## calcium carbonate (space group P6_322, No. 182)
HSE06 results
calculated direct band gap: 6.47 eV

## NaV2SiO6 (space group Cc, No. 9)
r²SCAN+U results
calculated direct band gap: 0.79 eV

## Ba5P4 (space group Cmce, No. 64)
HSE06 results
calculated direct band gap: 1.74 eV

## BaMg2CdTe4 (space group I-42m)
HSEsol results
calculated direct band gap: 1.70 eV
ρ: 5.06 g/cm3
decomposition energy ΔE_d (compound minus competing phases): 107 meV/atom

## Sr3LaP3 (space group Cc)
HSE06 results
calculated direct band gap: 1.78 eV

## Sr2ZnMoO6 (space group I4/m)
HSE06 results
calculated direct band gap: 3.79 eV

## Ra2AcBiO6 (space group C2/m, No. 12)
HSE06 results
calculated direct band gap: 3.81 eV

## iron diantimonide (space group Pnnm, No. 58), treated as non-magnetic
r²SCAN+rVV10 results
calculated direct band gap: 0.41 eV
experiment: FeSb2 (marcasite, Pnnm): smallest direct gap = 0.13 eV (optical conductivity)

## Sr3AlO4F (space group I4/mcm, No. 140)
HSE06 results
calculated direct band gap: 6.30 eV

## KSiBO4 (space group P6_3, No. 173)
HSE06 results
calculated direct band gap: 7.40 eV

## BaSrYNbO6 (space group F-43m, No. 216)
r²SCAN results
calculated direct band gap: 3.54 eV

## SrYAgSe3 (space group Cmcm, No. 63)
HSEsol results
calculated direct band gap: 2.32 eV
ρ: 5.82 g/cm3
decomposition energy ΔE_d (compound minus competing phases): 7 meV/atom